Within HSE06, Ba2FeCu3Ga10 [Cm, no. 8] (at 7.5 GPa) is found to have an average volume per atom of 17.1 Å^3/atom.
HfSiC2 [R3m, no. 160] (+1.5% uniaxial strain along [0001]) was studied in r²SCAN, where its average volume per atom equals 13.2 Å^3/atom.
WO3 [Pbcn, no. 60] (-1% biaxial strain in the (001) plane) was studied in r²SCAN, where its average volume per atom equals 13.3 Å^3/atom. As measured, unstrained WO3 (P21/c) has a volume of 13.24 Å³/atom (diffraction).
Sc4Bi3Se [Cmmm, no. 65] (Immm order with 42% unlike pairs) was studied in SevenNet-0 (machine-learned potential), where its average volume per atom equals 25.6 Å^3/atom.
Pb3SnSe3Te [Amm2, no. 38] was studied in PBEsol, where its average volume per atom equals 29.1 Å^3/atom.
Xe [Im-3m, no. 229] was studied in HSE06+D3, where its average volume per atom equals 72.8 Å^3/atom.
Within PBEsol, Pb3SnCd2Te6 [P3m1, no. 156] is found to have an average volume per atom of 30.8 Å^3/atom.
Within PET-MAD-S 1.6 (machine-learned potential), Ag2ZnSiS2Te2 [C2, no. 5] is found to have an average volume per atom of 25.2 Å^3/atom.
P [R-3m, no. 166] (-1.2% uniaxial strain along [0001]) was studied in PET-OMAD-S+D3(BJ) (machine-learned potential), where its average volume per atom equals 19.1 Å^3/atom. In the lab, unstrained P (Cmce) shows a volume of 19.03 Å³/atom (293 K, diffraction).
Ta2Al3 [Cmcm, no. 63] (at 20 GPa) was studied in r²SCAN, where its average volume per atom equals 14.6 Å^3/atom.
Mo2IrO6 [P-3m1, no. 164] was studied in r²SCAN (remark: not the ground state), where its average volume per atom equals 9.9 Å^3/atom.
BaCuSO6 [P312] was studied in GAM, where its average volume per atom equals 13.5 Å^3/atom.
Within HSE06, InAl2P2Sb [Cm, no. 8] is found to have an average volume per atom of 24.8 Å^3/atom.
B2Al2NP3 [P3m1, no. 156] (-1% uniaxial strain along [11-20]) was studied in r²SCAN, where its average volume per atom equals 13.4 Å^3/atom.
Within PET-OMAD-S (machine-learned potential), RuCu5Al [R3m, no. 160] is found to have an average volume per atom of 12.2 Å^3/atom.
Within SevenNet-0 (machine-learned potential), Cu2CdHfSe4 [Aem2] is found to have an average volume per atom of 25.4 Å^3/atom.
Within PBEsol, PtPd3Ge4 [Pm] is found to have an average volume per atom of 15.9 Å^3/atom.
Within HSE06, ScTe [P6_3/mmc, no. 194] (+0.75% biaxial strain in the (10-10) plane) is found to have an average volume per atom of 25.2 Å^3/atom. When unstrained ScTe (P63/mmc) is measured, the volume is 24.71 Å³/atom (293 K, diffraction).
MnNiS2O8 [P-3m1, no. 164] was studied in HSE06, where its average volume per atom equals 11.6 Å^3/atom.
Within r²SCAN, Sr2HfRuO6 [C2/m] (at 10 GPa) is found to have an average volume per atom of 12.2 Å^3/atom.
Within r²SCAN, Sr2Ag4Si3 [I-4m2, no. 119] is found to have an average volume per atom of 22.2 Å^3/atom.
Within PBEsol, Na2LiCa6N3Se3 [C2/m] (+3% biaxial strain in the (100) plane) is found to have an average volume per atom of 20.3 Å^3/atom.
Within SevenNet-l3i5 (machine-learned potential), SrScPt2Ga2 [P-3m1, no. 164] is found to have an average volume per atom of 21.2 Å^3/atom.
C10H6N2O2 [P-1, no. 2] was studied in rVV10 (remark: doubtful: the cell isn't fully relaxed), where its average volume per atom equals 10.5 Å^3/atom. Experimentally, it has a volume of 11.17 Å³/atom (293 K, diffraction).